Task: estimate the DFT-PBE result for CrS (P42/mmc).
Answer: largest atomic moment 3.12 μB, magnetisation 0.00 T and lead of parallel spins over the best other order -78.8 meV per magnetic atom
Measurements on CrS (monoclinic, C2/c) find an ordered moment of 3.4 μB (for Cr, neutron diffraction).

Task: estimate the r2SCAN+rVV10 result for tetragonal Gd$_{4}$BiO$_{4}$Br (P4$_{2}$/mmc, #131).
Answer: volume 20 Å³/atom

Q: What does hybrid DFT (HSE06) give for cubic rubidium thallium aluminum fluoride Rb$_{2}$TlAlF$_{6}$ (F$\bar{4}$3m, #216)?
A: The net magnetic moment is 0.0 μB/atom.

Q: What does HSE06+D3 give for tetragonal CuInGeSe$_{4}$ (I$\bar{4}$, #82)?
A: The formation energy is -0.4 eV/atom.

Task: estimate the DFT (r2SCAN) result for Na3Cu7S7 (R3m).
Answer: volume 17 Å³/atom

Task: estimate the DFT (r2SCAN) result for AlP (P42/mnm).
Answer: net magnetic moment 0.0 μB/atom

Q: What does hybrid DFT (HSE06) give for double perovskite Sr$_{2}$MgMoO$_{6}$ (I4/m, #87)?
A: The calculated least direct gap is 3.56 eV.
In the lab, it shows a band gap of 2.7 eV (powder, diffuse reflectance).

Task: estimate the r2SCAN+rVV10 result for orthorhombic HfOCl (Pmmn, #59).
Answer: formation energy -2.6 eV/atom

Task: estimate the hybrid DFT (HSE06) result for cubic ZrO2 (Fm-3m).
Answer: calculated least direct gap 5.38 eV
In experiments on ZrO2 (monoclinic, P21/c), the smallest direct gap is 5.3 eV (electron energy loss spectroscopy).

Task: estimate the r2SCAN+rVV10 result for tetragonal cesium gallium chloride CsGaCl$_{4}$ (I4$_{1}$/a, #88).
Answer: density 2.90 g/cm³, energy above competing phases 30 meV/atom and cohesive energy 3.33 eV/atom

Task: estimate the DFT (r2SCAN) result for tetragonal MnCoPt intermetallic (P4/nmm, #129).
Answer: volume 14 Å³/atom

Q: What does HSE06+D3 give for chalcopyrite CuInSe$_{2}$ (I$\bar{4}$2d, #122)?
A: The calculated least direct gap is 0.93 eV, the density is 5.88 g/cm³ and the energy above competing phases is -55 meV/atom.
When CuInSe2 (I-42d) is measured, the band gap is 1.01 eV (tetragonal, direct) and the density is 5.75 g/cm³.

Task: estimate the DFT-PBEsol result for monoclinic potassium lead sulfide K$_{2}$Pb$_{2}$S$_{3}$ (P2$_{1}$/m, #11).
Answer: volume 33 Å³/atom

Q: What does an optimally tuned hybrid (PBE-based) give for LiTlZn2Te4 (I-42m)?
A: The tuned share of exact exchange at short range is 28.8 % and the spread of the Wannier function that it's tuned on is 7.89 Å².

Q: What does DFT (r2SCAN) give for rhombohedral Na$_{2}$MnTeO$_{6}$ (R3, #146)?
A: The density is 4.51 g/cm³, the energy above competing phases is 9 meV/atom and the cohesive energy is 4.22 eV/atom.

Task: estimate the DFT-PBE result for ZrAuIn (F-43m).
Answer: calculated least direct gap 0.51 eV

Q: What does DFT-PBE give for tetragonal potassium thorium beryllium arsenide KThBe$_{2}$As$_{3}$ (I4mm, #107)?
A: The volume is 22 Å³/atom.

Q: What does DFT-PBEsol give for Li2BaPbF6 (I4mm)?
A: The formation energy is -3.0 eV/atom.

Task: estimate the DFT (r2SCAN) result for rhombohedral lithium scandium sulfide LiScS$_{2}$ (R$\bar{3}$m, #166).
Answer: shear modulus 39.5 GPa and Young's modulus 97 GPa

Task: estimate the DFT-PBE result for DyNi4In (F-43m).
Answer: volume 15 Å³/atom

Q: What does r2SCAN+U give for 2H-barium nickelate?
A: The density is 6.13 g/cm³ and the energy above competing phases is -70 meV/atom.

Task: estimate the hybrid DFT (HSE06) result for cubic lithium tantalum oxide Li$_{3}$TaO$_{4}$ (I$\bar{4}$3m, #217).
Answer: volume 9 Å³/atom
As measured, Li3TaO4 (C2/c) has a volume of 9.43 Å³/atom (293 K, diffraction).

Task: estimate the DFT-PBE result for rhombohedral FeHf(BO$_{3}$)$_{2}$ (R$\bar{3}$, #148).
Answer: volume 10 Å³/atom

Task: estimate the DFT (r2SCAN) result for hexagonal promethium copper silicide PmCuSi (P$\bar{6}$2m, #189) (remark: 4f moments left out).
Answer: net magnetic moment 0.0 μB/atom